First-principles data

* Cu2HgSiS4 (I-42m), (100) surface, 8.1 Å thick film: DFT (PBEsol) workfunction 5.8 eV
* Ti3CrPt12 (P4/mmm): r2SCAN+rVV10 DOS near E_F (about ±0.4 eV) 0.555 states/eV per atom, DOS spin polarization near E_F 29.87 %, largest local spin magnetic moment μ_spin 3.490 Bohr magnetons
* SrRu2O6 (P-31m), F-on-O substitution, substituted fraction x = 1/18: r2SCAN meta-GGA (remark: doubtful: the cells may differ in a second way, such as a distortion that only some of them made, so their differences needn't come from the stated change) substitution energy -3.2 eV
* LaMnFeSi2 (I-4m2): r2SCAN meta-GGA formation energy from the elements -0.5 eV per atom
* WIr5Al4 (P4/mmm), (101) surface, 11.4 Å film: DFT (PBEsol) workfunction 4.2 eV
* Co2Cu5Al5 (P3m1), Pt-on-Co substitution (next to 6 Al and 6 Co), with 25% platinum: r2SCAN meta-GGA a-axis lattice constant 2.728 Å, avg. dopant–NN distance (12 neighbors) 2.682 Å, ΔV_atom/V_atom 2.482 %
* Y2GaSnGe (P2_1/m), Li-on-Ga substitution, substituted fraction x = 1/6: DFT (PBEsol) DOS near E_F (about ±0.4 eV) 0.563 states/eV per atom
* monoclinic LaTaO4, Pb-on-Ta substitution, with 25% lead: r2SCAN+rVV10 cell spin magnetic moment 1 Bohr magnetons, largest local spin magnetic moment μ_spin 0.415 Bohr magnetons
* ordered Ag2Te0.5Se2.5 (I4/m), Bi-on-Se substitution (next to 5 Ag and 1 Te), substituted fraction x = 1/15: HSE06 hybrid DFT DOS near E_F (about ±0.4 eV) 0.358 states/eV per atom
* SrZnAsF (P4/nmm): HSE06 hybrid DFT calculated VBM–CBM gap 1.5 eV
* Zr2Te (C2/m), neutral missing Te atom (site 2 of 2), 36-site supercell: DFT-LDA DOS near E_F (about ±0.4 eV) 0.864 states/eV per atom
* D019 MoCo3: r2SCAN+rVV10 DOS near E_F (about ±0.4 eV) 0.699 states/eV per atom, DOS spin polarization near E_F 3.10 %, largest local spin magnetic moment μ_spin 0.789 Bohr magnetons
* Hf2Ga5 (P4/mbm): r2SCAN meta-GGA DOS near E_F (about ±0.4 eV) 0.448 states/eV per atom
* Y2VIr3 (R-3m): r2SCAN meta-GGA a-axis lattice constant 5.568 Å, cell length c 11.91 Å, D_calc 12.54 g/cc, average nearest-neighbor distance 2.682 Å, average distance from Ir to its 12 nearest neighbors 2.899 Å
* BaIrGaO6 (P312): HSE06 hybrid DFT DOS near E_F (about ±0.4 eV) 0.037 states/eV per atom
* Mg2Nb2O7 (C2/m), (110) surface, 5.2 Å thick film: mTASK calculated smallest direct gap 5.102 eV
* AgInS2 (Pna21): r2SCAN+D4 calculated VBM–CBM gap 1.0 eV [experiment: band gap 1.98 eV (300 K, polarized electroreflectance)]
* BaBiS2F (P4/nmm), (101) surface, 11.8 Å film: HISS calculated VBM–CBM gap 1.1 eV
* RhAl5 (I4/mcm), neutral missing Al atom (9-fold site), 48-site supercell: r2SCAN meta-GGA DOS near E_F (about ±0.4 eV) 0.299 states/eV per atom
* Cd3ZnS3Se (Cm), (010) surface, 8.1 Å thick film: HISS calculated VBM–CBM gap 3.3 eV
* VMoMn4 (F-43m), Co-on-Mn substitution, substituted fraction x = 1/16: HSE06 hybrid DFT DOS near E_F (about ±0.4 eV) 0.807 states/eV per atom
* Mn2FeB2 (P4/mbm), (101) surface, 6.4 Å thick film: BEEF-vdW DOS near E_F (about ±0.2 eV) 0.767 states/eV per atom, DOS spin polarization near E_F 21.82 %, largest local spin magnetic moment μ_spin 3.172 Bohr magnetons
* MgZnSi2O6 (C2/c), (001) surface, 7.4 Å thick film: MACE-MPA-0 (machine-learned potential) γ_surf 1.3 J m⁻²
* Ta5Mo4Co (P4/mmm), (110) surface, 9.0 Å thick film: r2SCAN meta-GGA average nearest-neighbor distance 2.658 Å, slab thickness between the outermost nuclei 6.822 Å, closest atom–atom distance 2.440 Å
* NiCu8Al3 (C2), Au-on-Cu substitution (site 5 of 5), substituted fraction x = 1/32: r2SCAN meta-GGA substitution energy 0.0 eV
* ordered WSe1.5Te0.5 (P2/m), atomically thin sheet, number of layers: 1: r2SCAN+D3(BJ)-ATM formation energy from the elements -0.4 eV per atom
* Mg2Ge3O8 (P6_3mc), neutral missing Mg atom (6-fold site), 26-site supercell: r2SCAN meta-GGA mean radial shift ⟨Δr⟩ of the defect's first neighbours (negative if inward) 0.098 Å, maximum host-atom displacement Δr_max 0.141 Å
* TiNi2Ga (P4/mmm), neutral Ni antisite on the Ti site, 32-site supercell: HSE06 hybrid DFT DOS near E_F (about ±0.4 eV) 0.449 states/eV per atom
* TaNb2MoC2 (P3m1), Si substituting for C (next to 6 Nb), 1 in 8: AM05 (remark: doubtful: it includes the strain energy of another functional's geometry) substitution energy 3.4 eV
* CaCoTeO5 (C2/c), (010) surface, 9.2 Å thick film: HSE06 hybrid DFT calculated VBM–CBM gap 2.6 eV
* Cs3La3TeS5 (Cm): PET-OMAD-S (machine-learned potential) v_t (polycrystal) 1.774 km s⁻¹, elastic Debye temperature θ_D 183.9 K
* SrGaTaO5 (C2/c): DFT (PBEsol) v_t (polycrystal) 2.786 km s⁻¹, elastic Debye temperature θ_D 388.7 K